First-principles data

Task: estimate the PBEsol result for In$_{4}$AlSb$_{3}$P$_{2}$ (Cm) (-0.5% biaxial strain in the (001) plane) (remark: without LO-TO splitting).
Answer: maximum zone-center phonon frequency (no LO-TO splitting) 406 1/cm

Task: estimate the HISS result for W$_{2}$Ta$_{3}$ (C2/m) (remark: without LO-TO splitting).
Answer: maximum zone-center phonon frequency (no LO-TO splitting) 188 1/cm

Q: What does PET-OMAD-S (machine-learned potential) give for HfZrB$_{4}$ (Pmmm) (remark: without LO-TO splitting)?
A: The maximum zone-center phonon frequency (no LO-TO splitting) is 757 1/cm.

Task: estimate the PBEsol result for BaMgPd2Zn (I-4m2) (remark: without LO-TO splitting).
Answer: maximum zone-center phonon frequency (no LO-TO splitting) 259 1/cm

Q: What does r2SCAN+D3(BJ)-ATM give for BaCaOS (P6$_{3}$mc) (remark: without LO-TO splitting)?
A: The maximum zone-center phonon frequency (no LO-TO splitting) is 552 1/cm.

Q: What does LDA give for V$_{4}$Cr (R-3m) (remark: without LO-TO splitting)?
A: The maximum zone-center phonon frequency (no LO-TO splitting) is 286 1/cm.

Task: estimate the PET-OMat-S (machine-learned potential) result for Ba$_{4}$ZnCdAs$_{4}$ (Cm) (remark: doubtful: this method may have relaxed the cell to another structure than the given one; without LO-TO splitting).
Answer: maximum zone-center phonon frequency (no LO-TO splitting) 177 1/cm

Q: What does MACE-MPA-0 (machine-learned potential) give for Hf$_{3}$RuN$_{4}$ (Cmmm) (remark: without LO-TO splitting)?
A: The maximum zone-center phonon frequency (no LO-TO splitting) is 443 1/cm.

Task: estimate the r2SCAN result for Cs$_{2}$PdF$_{6}$ (P-3m1) (remark: without LO-TO splitting).
Answer: maximum zone-center phonon frequency (no LO-TO splitting) 574 1/cm

Q: What does PBEsol give for Mg$_{3}$Hf$_{3}$NiPd$_{5}$ (Cmm2) (at 4 GPa) (remark: without LO-TO splitting)?
A: The maximum zone-center phonon frequency (no LO-TO splitting) is 290 1/cm.

Q: What does HSE06 give for ScZr$_{2}$Si (I-4m2) (remark: without LO-TO splitting)?
A: The maximum zone-center phonon frequency (no LO-TO splitting) is 271 1/cm.

Task: estimate the PET-OMat-S (machine-learned potential) result for MgIrGa (I4mm) (-1% biaxial strain in the (001) plane) (remark: without LO-TO splitting).
Answer: maximum zone-center phonon frequency (no LO-TO splitting) 304 1/cm

Q: What does Stillinger-Weber (force field) give for Hg4ZnS3Se2 (R3m) (remark: without LO-TO splitting)?
A: The maximum zone-center phonon frequency (no LO-TO splitting) is 403 1/cm.

Task: estimate the HSE06 result for SnSTe (I2$_{1}$2$_{1}$2$_{1}$) (-1% uniaxial strain along [100]) (remark: without LO-TO splitting).
Answer: maximum zone-center phonon frequency (no LO-TO splitting) 336 1/cm

Q: What does PBEsol give for InGaO$_{3}$ (R3c) (+0.75% biaxial strain in the (0001) plane) (remark: without LO-TO splitting)?
A: The maximum zone-center phonon frequency (no LO-TO splitting) is 622 1/cm.

Task: estimate the PBEsol result for NaLi$_{3}$Be$_{2}$S$_{4}$ (Cm) (at 8 GPa) (remark: without LO-TO splitting).
Answer: maximum zone-center phonon frequency (no LO-TO splitting) 666 1/cm

Q: What does PET-OMAD-S (machine-learned potential) give for CaTa$_{2}$O$_{6}$ (P-31m) (remark: without LO-TO splitting)?
A: The maximum zone-center phonon frequency (no LO-TO splitting) is 731 1/cm.

Q: What does GFN1-xTB (tight binding) give for B20 CoSi (P2$_{1}$3) (+2.4% uniaxial strain along [110]) (remark: without LO-TO splitting)?
A: The maximum zone-center phonon frequency (no LO-TO splitting) is 412 1/cm.
When unstrained CoSi (P213) is measured, the highest zone-centre phonon is 420 cm⁻¹ (single crystal, infrared reflectivity).

Task: estimate the PBEsol result for MgZn$_{2}$Ge$_{3}$As$_{6}$ (C2) (remark: without LO-TO splitting).
Answer: maximum zone-center phonon frequency (no LO-TO splitting) 326 1/cm

Q: What does MACE-MPA-0 (machine-learned potential) give for BaCa$_{2}$Mg (P4/mmm) (remark: without LO-TO splitting)?
A: The maximum zone-center phonon frequency (no LO-TO splitting) is 172 1/cm.

Q: What does MACE-MPA-0 (machine-learned potential) give for InAuNiSn (P3m1) (remark: without LO-TO splitting)?
A: The maximum zone-center phonon frequency (no LO-TO splitting) is 196 1/cm.

Q: What does PBEsol give for IrSnTe (P2$_{1}$/c) (remark: without LO-TO splitting)?
A: The maximum zone-center phonon frequency (no LO-TO splitting) is 225 1/cm.

Q: What does PBEsol give for In$_{5}$Sn (C2) (remark: without LO-TO splitting)?
A: The maximum zone-center phonon frequency (no LO-TO splitting) is 117 1/cm.

Task: estimate the SevenNet-l3i5 (machine-learned potential) result for Li$_{2}$InGaSe$_{4}$ (I-42m) (remark: without LO-TO splitting).
Answer: maximum zone-center phonon frequency (no LO-TO splitting) 328 1/cm

Task: estimate the PET-OMat-S (machine-learned potential) result for HfIrSn (F-43m) (remark: without LO-TO splitting).
Answer: maximum zone-center phonon frequency (no LO-TO splitting) 143 1/cm

Q: What does SevenNet-0 (machine-learned potential) give for Mg$_{2}$Zn$_{3}$S$_{4}$Te (R3m) (remark: without LO-TO splitting)?
A: The maximum zone-center phonon frequency (no LO-TO splitting) is 374 1/cm.

Q: What does r2SCAN give for VS$_{2}$ (Pa-3) (remark: without LO-TO splitting)?
A: The maximum zone-center phonon frequency (no LO-TO splitting) is 408 1/cm.
As measured, VS2 (P-3m1) has a highest zone-centre phonon of 390 cm⁻¹ (powder, 5 K, far-infrared absorption in a CsI pellet).

Q: What does PBEsol give for RuPSe (P21/c) (+2.25% biaxial strain in the (001) plane, other dimensions held) (remark: without LO-TO splitting)?
A: The maximum zone-center phonon frequency (no LO-TO splitting) is 360 1/cm.

Task: estimate the PET-MAD-S 1.6 (machine-learned potential) result for Cs$_{2}$SeI$_{4}$ (I4/mmm) (on the lattice of Cs2TeI4) (remark: without LO-TO splitting).
Answer: maximum zone-center phonon frequency (no LO-TO splitting) 135 1/cm

Q: What does PBEsol give for MgZnTe$_{2}$ (Pmc2$_{1}$) (+2.4% biaxial strain in the (100) plane, other dimensions held) (remark: without LO-TO splitting)?
A: The maximum zone-center phonon frequency (no LO-TO splitting) is 241 1/cm.

Q: What does HSE06 give for Mg$_{2}$SnHg$_{3}$Se$_{3}$Te$_{3}$ (Cm) (on the lattice of Mg2ZnHg3Se3Te3) (remark: without LO-TO splitting)?
A: The maximum zone-center phonon frequency (no LO-TO splitting) is 306 1/cm.

Task: estimate the PET-OMAD-S (machine-learned potential) result for NaAlSe2 (I-42d) (remark: without LO-TO splitting).
Answer: maximum zone-center phonon frequency (no LO-TO splitting) 375 1/cm